triclinic Ag2Mo2O7, tungsten at the molybdenum position (WMo) (4-fold site), sublattice concentration 1/8
functional: HSE06
remark: doubtful: this method may have relaxed the cell to another structure than the given one
theoretical maximum gap around the Fermi energy: 3.402 eV
theoretical ε(lowest unoccupied) − ε(highest occupied): 3.402 eV
measured: undoped Ag2Mo2O7 (P-1): band gap = 2.63 eV (diffuse reflectance)

IrN2 in P21/c, Nb substituting for Ir, 6.25% Nb
functional: DD-RSH-CAM
theoretical maximum gap around the Fermi energy: 0.823 eV
theoretical ε(lowest unoccupied) − ε(highest occupied): 0.823 eV

monoclinic InGa2Al3Sb6 in Cm, no. 8, mercury at the gallium position (HgGa) (site 2 of 2), sublattice concentration 1/6
functional: HSE06
theoretical maximum gap around the Fermi energy: 0.909 eV
theoretical ε(lowest unoccupied) − ε(highest occupied): 0.000 eV

chalcopyrite ZnGeP2 in I-42d, Bi substituting for Zn, 1 in 10
functional: LDA
theoretical maximum gap around the Fermi energy: 0.706 eV
theoretical ε(lowest unoccupied) − ε(highest occupied): 0.000 eV
measured: undoped ZnGeP2 (I-42d): band gap = 2.2 eV

MnGe2Cl6 in C2/m, neutral Cl vacancy (1-fold site), 27-atom cell
functional: HSE06
remark: doubtful: the moment doesn't fit the electron count, so bands are partly filled on this k-mesh
theoretical maximum gap around the Fermi energy: 3.591 eV
theoretical ε(lowest unoccupied) − ε(highest occupied): 0.000 eV
total spin moment per cell: 14.5 μ_B
highest spin magnetic moment among all atomic sites: 4.564 μ_B

ScAlO3 perovskite in Pnma, no. 62, rhodium at the scandium position (RhSc), sublattice concentration 1/8
functional: vdW-DF-cx
theoretical maximum gap around the Fermi energy: 1.902 eV
theoretical ε(lowest unoccupied) − ε(highest occupied): 1.902 eV

Cu2TlAlSe4 in I-4
functional: r2SCAN
theoretical maximum gap around the Fermi energy: 0.962 eV
theoretical ε(lowest unoccupied) − ε(highest occupied): 0.062 eV

orthorhombic BaMg2MnSe4 in Cmcm, no. 63, neutral krypton interstitial defect (Kr_i), calculated in a cell of 32 atoms
functional: HSE03
theoretical maximum gap around the Fermi energy: 2.212 eV
theoretical ε(lowest unoccupied) − ε(highest occupied): 2.212 eV
total spin moment per cell: 0.000 μ_B
highest spin magnetic moment among all atomic sites: 4.400 μ_B

Sb2STe2, As substituting for Te (site 1 of 4) in a sheet, 1 in 8
functional: r2SCAN
theoretical maximum gap around the Fermi energy: 0.956 eV
theoretical ε(lowest unoccupied) − ε(highest occupied): 0.000 eV

monoclinic ordered Cs1.75K0.25CdPb in Cm, no. 8, middle one of the dopant pairs
functional: HSE06
theoretical maximum gap around the Fermi energy: 0.509 eV
theoretical ε(lowest unoccupied) − ε(highest occupied): 0.509 eV
binding energy Eb of the defect pair (negative for attraction): -0.010 eV

trigonal GaAl5As5Sb in P3m1, no. 156, phosphorus at the antimony position (PSb), sublattice concentration 1/4
functional: M06-SX
theoretical maximum gap around the Fermi energy: 1.435 eV
theoretical ε(lowest unoccupied) − ε(highest occupied): 1.435 eV

chalcopyrite ZnSiAs2, manganese at the silicon position (MnSi), sublattice concentration 1/10
functional: HSE06
theoretical maximum gap around the Fermi energy: 1.217 eV
theoretical ε(lowest unoccupied) − ε(highest occupied): 0.000 eV
total spin moment per cell: 3 μ_B
highest spin magnetic moment among all atomic sites: 4.047 μ_B
measured: undoped ZnSiAs2 (chalcopyrite, I-42d): band gap = 1.7 eV (300 K, direct)

Cd3ZnSe2Te2 in R3m
functional: SCAN+rVV10
theoretical maximum gap around the Fermi energy: 0.501 eV
theoretical ε(lowest unoccupied) − ε(highest occupied): 0.501 eV

BaIn2O4 in I41/amd
functional: DD-r2SCANH
theoretical maximum gap around the Fermi energy: 3.885 eV
theoretical ε(lowest unoccupied) − ε(highest occupied): 3.885 eV
measured: BaIn2O4 (monoclinic, P21/c): band gap = 2.8 eV (powder, diffuse reflectance)

triclinic CuFeCl3Br in P1, no. 1
functional: HSE06
theoretical maximum gap around the Fermi energy: 2.077 eV
theoretical ε(lowest unoccupied) − ε(highest occupied): 2.077 eV
highest spin magnetic moment among all atomic sites: 3.963 μ_B

tetragonal ordered In0.25Ga0.5Al0.25Sb in I-42m, no. 121
functional: HISS+SOC
theoretical maximum gap around the Fermi energy: 0.851 eV
theoretical ε(lowest unoccupied) − ε(highest occupied): 0.851 eV

Cs3ReO4 in Imm2, Ru substituting for Re, 1 in 4
functional: HSE06
theoretical maximum gap around the Fermi energy: 2.075 eV
theoretical ε(lowest unoccupied) − ε(highest occupied): 2.075 eV
total spin moment per cell: 1 μ_B
highest spin magnetic moment among all atomic sites: 0.532 μ_B

rhombohedral CdCN2 in R-3m, no. 166, arsenic at the cadmium position (AsCd), sublattice concentration 1/8
functional: PBEsol
theoretical maximum gap around the Fermi energy: 1.724 eV
theoretical ε(lowest unoccupied) − ε(highest occupied): 0.000 eV

triclinic BaCuN in P-1, no. 2, phosphorus at the nitrogen position (PN) (site 1 of 2), sublattice concentration 1/12
functional: HSE06
theoretical maximum gap around the Fermi energy: 0.714 eV
theoretical ε(lowest unoccupied) − ε(highest occupied): 0.714 eV

tetragonal ordered Cs0.5Rb0.5NaS in P4mm, no. 99, lithium at the sodium position (LiNa), sublattice concentration 1/8
functional: HSE06
theoretical maximum gap around the Fermi energy: 3.385 eV
theoretical ε(lowest unoccupied) − ε(highest occupied): 3.385 eV

orthorhombic RbKAuP in Ama2, no. 40, sulfur at the phosphorus position (SP), sublattice concentration 1/8
functional: HSE06
theoretical maximum gap around the Fermi energy: 1.412 eV
theoretical ε(lowest unoccupied) − ε(highest occupied): 0.000 eV

monoclinic LaScO3 in P2_1/m, no. 11
functional: HISS
theoretical maximum gap around the Fermi energy: 6.040 eV
theoretical ε(lowest unoccupied) − ε(highest occupied): 6.040 eV
measured: LaScO3 (Pnma): band gap = 6.0 eV (onset of optical conductivity)

orthorhombic Ga2SSe2 in Imm2, no. 44, neutral missing selenium atom (VSe), calculated in a cell of 45 atoms
functional: GW (G₀W₀@r2SCAN)
theoretical maximum gap around the Fermi energy: 2.640 eV
theoretical ε(lowest unoccupied) − ε(highest occupied): 2.640 eV

rhombohedral Sc3In3AlN7 in R3m, no. 160
functional: evGW0@r2SCAN
theoretical maximum gap around the Fermi energy: 2.284 eV
theoretical ε(lowest unoccupied) − ε(highest occupied): 2.284 eV

tetragonal ordered YOBr0.5I0.5 in P4mm, no. 99, selenium at the bromine position (SeBr), sublattice concentration 1/4
functional: RS-DDH
theoretical maximum gap around the Fermi energy: 3.036 eV
theoretical ε(lowest unoccupied) − ε(highest occupied): 1.813 eV
total spin moment per cell: 1 μ_B

tetragonal LiLa2AuO2Te2 in P-4m2, no. 115
functional: HSE06
theoretical maximum gap around the Fermi energy: 2.071 eV
theoretical ε(lowest unoccupied) − ε(highest occupied): 2.071 eV

thortveitite-type In2Si2O7, titanium at the silicon position (TiSi), sublattice concentration 1/6
functional: r2SCAN+rVV10
theoretical maximum gap around the Fermi energy: 3.580 eV
theoretical ε(lowest unoccupied) − ε(highest occupied): 3.580 eV

cubic Fr2PdBr6 in Fm-3m, no. 225
functional: HSE06
theoretical maximum gap around the Fermi energy: 1.744 eV
theoretical ε(lowest unoccupied) − ε(highest occupied): 1.744 eV

monoclinic HfTi2VO8 in Cm, no. 8, sulfur at the oxygen position (S_O) (site 2 of 8), sublattice concentration 1/32
functional: r2SCAN+D3(BJ)-ATM
theoretical maximum gap around the Fermi energy: 0.867 eV
theoretical ε(lowest unoccupied) − ε(highest occupied): 0.826 eV

orthorhombic Rb2Pt3S4 in Fmmm, no. 69, neutral hydrogen interstitial defect (H_i), calculated in a cell of 36 atoms
functional: RS-DDH
remark: doubtful
theoretical maximum gap around the Fermi energy: 1.388 eV

monoclinic GeSi13 in C2, no. 5, neutral hydrogen interstitial defect (H_i), calculated in a cell of 56 atoms
functional: HSE06
theoretical maximum gap around the Fermi energy: 0.917 eV
theoretical ε(lowest unoccupied) − ε(highest occupied): 0.000 eV

orthorhombic AgBiSBr2 in Cmcm, no. 63, chlorine at the sulfur position (ClS), sublattice concentration 1/6
functional: HSE06+D3(BJ)
theoretical maximum gap around the Fermi energy: 0.927 eV
theoretical ε(lowest unoccupied) − ε(highest occupied): 0.000 eV